In experiments on Sr2ZnSb2 (P63/mmc), the longitudinal speed of sound is 3.767 km/s (polycrystal, 295 K, ultrasonic pulse), the transverse speed of sound is 2.174 km/s (polycrystal, 295 K, ultrasonic pulse) and the Debye temperature is 227 K (polycrystal, from elastic constants, from room-temperature ultrasonic sound velocities). With r2SCAN+rVV10, we obtain for Sr2ZnSb2 (strontium zinc antimonide) (space group Ibam, orthorhombic) a Pugh's ratio B/G of 1.77, a P-wave velocity VP of 3.77 km s⁻¹, a transverse sound velocity of 2.14 km s⁻¹, a vm of 2.38 km s⁻¹, a Debye temperature (ΘD) of 225 K and an amorphous limit of the lattice thermal conductivity of 0.45 W/(m K). Calculations on Sc12Ni6P (scandium nickel phosphide) (space group Im-3, cubic) with DFT (r2SCAN) (remark: metallic, and in good metals electrons carry most of the heat) yield a Pugh's ratio B/G of 2.60, a P-wave velocity VP of 5.35 km s⁻¹, a transverse sound velocity of 2.70 km s⁻¹, a vm of 3.03 km s⁻¹, a Debye temperature (ΘD) of 340 K and an amorphous limit of the lattice thermal conductivity of 0.85 W/(m K). With DFT (r2SCAN), we obtain for Ca2MgPtAl3Ge2 (space group Amm2, orthorhombic) (remark: metallic, and in good metals electrons carry most of the heat) a Pugh's ratio B/G of 1.40, a P-wave velocity VP of 5.56 km s⁻¹, a transverse sound velocity of 3.36 km s⁻¹, a vm of 3.72 km s⁻¹, a Debye temperature (ΘD) of 413 K and an amorphous limit of the lattice thermal conductivity of 0.95 W/(m K). With DFT (r2SCAN), we obtain for Sr2Cu4AlSi (strontium copper aluminum silicide) (space group P-3m1, trigonal) (remark: metallic, and in good metals electrons carry most of the heat) a Pugh's ratio B/G of 2.02, a P-wave velocity VP of 4.64 km s⁻¹, a transverse sound velocity of 2.53 km s⁻¹, a vm of 2.82 km s⁻¹, a Debye temperature (ΘD) of 308 K and an amorphous limit of the lattice thermal conductivity of 0.73 W/(m K). Calculations on BaIn(BF4)F2 (space group P1) with DFT (r2SCAN) yield a Pugh's ratio B/G of 2.04, a P-wave velocity VP of 3.04 km s⁻¹, a transverse sound velocity of 1.65 km s⁻¹, a vm of 1.84 km s⁻¹, a Debye temperature (ΘD) of 218 K and an amorphous limit of the lattice thermal conductivity of 0.56 W/(m K). With DFT (r2SCAN), we obtain for the Y-Ni-In compound Y6Ni2In (space group Immm, orthorhombic) (remark: metallic, and in good metals electrons carry most of the heat) a Pugh's ratio B/G of 2.28, a P-wave velocity VP of 4.14 km s⁻¹, a transverse sound velocity of 2.18 km s⁻¹, a vm of 2.43 km s⁻¹, a Debye temperature (ΘD) of 246 K and an amorphous limit of the lattice thermal conductivity of 0.54 W/(m K). With DFT (r2SCAN), we obtain for Sc6Te3Se2S (space group C2/m, monoclinic) (remark: metallic, and in good metals electrons carry most of the heat) a Pugh's ratio B/G of 1.65, a P-wave velocity VP of 5.11 km s⁻¹, a transverse sound velocity of 2.96 km s⁻¹, a vm of 3.28 km s⁻¹, a Debye temperature (ΘD) of 347 K and an amorphous limit of the lattice thermal conductivity of 0.77 W/(m K). With DFT (r2SCAN), we obtain for YbCl2 (ytterbium chloride) (space group Pbca, orthorhombic) a Pugh's ratio B/G of 2.01, a P-wave velocity VP of 3.39 km s⁻¹, a transverse sound velocity of 1.85 km s⁻¹, a vm of 2.07 km s⁻¹, a Debye temperature (ΘD) of 211 K and an amorphous limit of the lattice thermal conductivity of 0.46 W/(m K). With DFT (r2SCAN), we obtain for Ca12Ag6In (space group Im-3) (remark: metallic, and in good metals electrons carry most of the heat) a Pugh's ratio B/G of 2.72, a P-wave velocity VP of 3.47 km s⁻¹, a transverse sound velocity of 1.72 km s⁻¹, a vm of 1.93 km s⁻¹, a Debye temperature (ΘD) of 184 K and an amorphous limit of the lattice thermal conductivity of 0.39 W/(m K). With DFT (r2SCAN), we obtain for Zr2Pd3Pt4 (space group C2/m) (remark: metallic, and in good metals electrons carry most of the heat) a Pugh's ratio B/G of 2.70, a P-wave velocity VP of 4.65 km s⁻¹, a transverse sound velocity of 2.32 km s⁻¹, a vm of 2.60 km s⁻¹, a Debye temperature (ΘD) of 306 K and an amorphous limit of the lattice thermal conductivity of 0.81 W/(m K). Calculations on V4AlC2S (space group P-6m2, hexagonal) with DFT (r2SCAN) (remark: metallic, and in good metals electrons carry most of the heat) yield a Pugh's ratio B/G of 1.41, a P-wave velocity VP of 8.49 km s⁻¹, a transverse sound velocity of 5.12 km s⁻¹, a vm of 5.66 km s⁻¹, a Debye temperature (ΘD) of 746 K and an amorphous limit of the lattice thermal conductivity of 2.0 W/(m K). Calculations on Ba3FeSbO7 (space group I4mm) with r2SCAN+U yield a Pugh's ratio B/G of 1.80, a P-wave velocity VP of 5.25 km s⁻¹, a transverse sound velocity of 2.96 km s⁻¹, a vm of 3.30 km s⁻¹, a Debye temperature (ΘD) of 397 K and an amorphous limit of the lattice thermal conductivity of 1.0 W/(m K). Calculations on Zr3BS2 (space group C2/m, monoclinic) with DFT (r2SCAN) (remark: metallic, and in good metals electrons carry most of the heat) yield a Pugh's ratio B/G of 1.62, a P-wave velocity VP of 6.53 km s⁻¹, a transverse sound velocity of 3.81 km s⁻¹, a vm of 4.22 km s⁻¹, a Debye temperature (ΘD) of 487 K and an amorphous limit of the lattice thermal conductivity of 1.2 W/(m K). With DFT (r2SCAN), we obtain for the Ti-Fe-Ru compound Ti4FeRu3 (space group Pmmm, orthorhombic) (remark: metallic, and in good metals electrons carry most of the heat) a Pugh's ratio B/G of 1.87, a P-wave velocity VP of 6.65 km s⁻¹, a transverse sound velocity of 3.71 km s⁻¹, a vm of 4.14 km s⁻¹, a Debye temperature (ΘD) of 510 K and an amorphous limit of the lattice thermal conductivity of 1.3 W/(m K). Calculations on SnGeTe3 (space group P-31m, trigonal) with r2SCAN+rVV10 (remark: metallic, and in good metals electrons carry most of the heat) yield a Pugh's ratio B/G of 2.38, a P-wave velocity VP of 2.71 km s⁻¹, a transverse sound velocity of 1.41 km s⁻¹, a vm of 1.57 km s⁻¹, a Debye temperature (ΘD) of 148 K and an amorphous limit of the lattice thermal conductivity of 0.31 W/(m K). Calculations on Sr2PtSnO6 (strontium platinum tin oxide) (space group P21/c, monoclinic) with DFT (r2SCAN) yield a Pugh's ratio B/G of 2.37, a P-wave velocity VP of 5.90 km s⁻¹, a transverse sound velocity of 3.06 km s⁻¹, a vm of 3.43 km s⁻¹, a Debye temperature (ΘD) of 436 K and an amorphous limit of the lattice thermal conductivity of 1.2 W/(m K). With DFT (r2SCAN), we obtain for the Fe-Ni-Ir compound Fe2Ni8Ir (space group C2/m, monoclinic) (remark: metallic, and in good metals electrons carry most of the heat) a Pugh's ratio B/G of 2.20, a P-wave velocity VP of 5.82 km s⁻¹, a transverse sound velocity of 3.10 km s⁻¹, a vm of 3.46 km s⁻¹, a Debye temperature (ΘD) of 461 K and an amorphous limit of the lattice thermal conductivity of 1.3 W/(m K). Calculations on TmCo3B2 (thulium cobalt boride) (space group P6/mmm, hexagonal) with DFT (r2SCAN) (remark: metallic, and in good metals electrons carry most of the heat) yield a Pugh's ratio B/G of 1.52, a P-wave velocity VP of 6.51 km s⁻¹, a transverse sound velocity of 3.85 km s⁻¹, a vm of 4.27 km s⁻¹, a Debye temperature (ΘD) of 580 K and an amorphous limit of the lattice thermal conductivity of 1.6 W/(m K). Calculations on BaEr2CoO5 (barium erbium cobalt oxide) (space group Immm, orthorhombic) with r2SCAN+U yield a Pugh's ratio B/G of 2.00, a P-wave velocity VP of 5.46 km s⁻¹, a transverse sound velocity of 2.99 km s⁻¹, a vm of 3.33 km s⁻¹, a Debye temperature (ΘD) of 417 K and an amorphous limit of the lattice thermal conductivity of 1.1 W/(m K). With r2SCAN+U, we obtain for Ni3Cr10O18 (space group P-3) a Pugh's ratio B/G of 1.94, a P-wave velocity VP of 8.28 km s⁻¹, a transverse sound velocity of 4.58 km s⁻¹, a vm of 5.10 km s⁻¹, a Debye temperature (ΘD) of 713 K and an amorphous limit of the lattice thermal conductivity of 2.1 W/(m K). Calculations on the Y-Au-In-Ga compound YAu2InGa (space group P4/nmm, tetragonal) with DFT (r2SCAN) (remark: metallic, and in good metals electrons carry most of the heat) yield a Pugh's ratio B/G of 3.90, a P-wave velocity VP of 3.57 km s⁻¹, a transverse sound velocity of 1.56 km s⁻¹, a vm of 1.76 km s⁻¹, a Debye temperature (ΘD) of 190 K and an amorphous limit of the lattice thermal conductivity of 0.49 W/(m K). With DFT (r2SCAN), we obtain for the La-Cu-Zn-Al compound La2CuZn4Al3 (space group P-4m2, tetragonal) (remark: metallic, and in good metals electrons carry most of the heat) a Pugh's ratio B/G of 1.79, a P-wave velocity VP of 4.86 km s⁻¹, a transverse sound velocity of 2.75 km s⁻¹, a vm of 3.06 km s⁻¹, a Debye temperature (ΘD) of 338 K and an amorphous limit of the lattice thermal conductivity of 0.79 W/(m K). With r2SCAN+rVV10, we obtain for Cu2ZnGeTe3S (space group Cm) a Pugh's ratio B/G of 2.21, a P-wave velocity VP of 4.17 km s⁻¹, a transverse sound velocity of 2.22 km s⁻¹, a vm of 2.48 km s⁻¹, a Debye temperature (ΘD) of 254 K and an amorphous limit of the lattice thermal conductivity of 0.57 W/(m K). Calculations on CsKMo3O10 (cesium potassium molybdenum oxide) (space group P-1, triclinic) with DFT (r2SCAN) yield a Pugh's ratio B/G of 2.06, a P-wave velocity VP of 3.02 km s⁻¹, a transverse sound velocity of 1.64 km s⁻¹, a vm of 1.83 km s⁻¹, a Debye temperature (ΘD) of 212 K and an amorphous limit of the lattice thermal conductivity of 0.53 W/(m K). With r2SCAN+rVV10, we obtain for Ag2MnGeSe4 (space group Pmn21, orthorhombic) a Pugh's ratio B/G of 4.04, a P-wave velocity VP of 3.51 km s⁻¹, a transverse sound velocity of 1.51 km s⁻¹, a vm of 1.71 km s⁻¹, a Debye temperature (ΘD) of 174 K and an amorphous limit of the lattice thermal conductivity of 0.43 W/(m K). Calculations on the Ba-Mg compound BaMg2 (space group Fd-3m, cubic) with DFT (r2SCAN) (remark: metallic, and in good metals electrons carry most of the heat) yield a Pugh's ratio B/G of 2.04, a P-wave velocity VP of 3.55 km s⁻¹, a transverse sound velocity of 1.93 km s⁻¹, a vm of 2.15 km s⁻¹, a Debye temperature (ΘD) of 197 K and an amorphous limit of the lattice thermal conductivity of 0.39 W/(m K). With DFT (r2SCAN), we obtain for the Y-Zr-Ag compound Y2ZrAg (space group P4/mmm, tetragonal) (remark: metallic, and in good metals electrons carry most of the heat) a Pugh's ratio B/G of 2.10, a P-wave velocity VP of 4.15 km s⁻¹, a transverse sound velocity of 2.24 km s⁻¹, a vm of 2.50 km s⁻¹, a Debye temperature (ΘD) of 252 K and an amorphous limit of the lattice thermal conductivity of 0.55 W/(m K). Calculations on La8P4S3 (space group C2/m, monoclinic) with r2SCAN+rVV10 (remark: metallic, and in good metals electrons carry most of the heat) yield a Pugh's ratio B/G of 1.75, a P-wave velocity VP of 4.94 km s⁻¹, a transverse sound velocity of 2.81 km s⁻¹, a vm of 3.13 km s⁻¹, a Debye temperature (ΘD) of 306 K and an amorphous limit of the lattice thermal conductivity of 0.64 W/(m K). With DFT (r2SCAN), we obtain for La2IrAgC (lanthanum iridium silver carbide) (space group P4/mmm, tetragonal) (remark: metallic, and in good metals electrons carry most of the heat) a Pugh's ratio B/G of 2.32, a P-wave velocity VP of 4.29 km s⁻¹, a transverse sound velocity of 2.24 km s⁻¹, a vm of 2.51 km s⁻¹, a Debye temperature (ΘD) of 265 K and an amorphous limit of the lattice thermal conductivity of 0.61 W/(m K). With DFT (r2SCAN), we obtain for La3Ga2AlO9 (lanthanum gallium aluminum oxide) (space group P-3m1, trigonal) a Pugh's ratio B/G of 1.65, a P-wave velocity VP of 7.21 km s⁻¹, a transverse sound velocity of 4.18 km s⁻¹, a vm of 4.63 km s⁻¹, a Debye temperature (ΘD) of 613 K and an amorphous limit of the lattice thermal conductivity of 1.7 W/(m K). With r2SCAN+rVV10, we obtain for Cs2Ca2BiSb (cesium calcium bismuth antimonide) (space group P4mm, tetragonal) a Pugh's ratio B/G of 2.18, a P-wave velocity VP of 2.66 km s⁻¹, a transverse sound velocity of 1.42 km s⁻¹, a vm of 1.59 km s⁻¹, a Debye temperature (ΘD) of 134 K and an amorphous limit of the lattice thermal conductivity of 0.25 W/(m K). With r2SCAN+rVV10, we obtain for La4TeSeS2 (space group P2/m, monoclinic) (remark: metallic, and in good metals electrons carry most of the heat) a Pugh's ratio B/G of 2.00, a P-wave velocity VP of 4.52 km s⁻¹, a transverse sound velocity of 2.47 km s⁻¹, a vm of 2.76 km s⁻¹, a Debye temperature (ΘD) of 270 K and an amorphous limit of the lattice thermal conductivity of 0.57 W/(m K).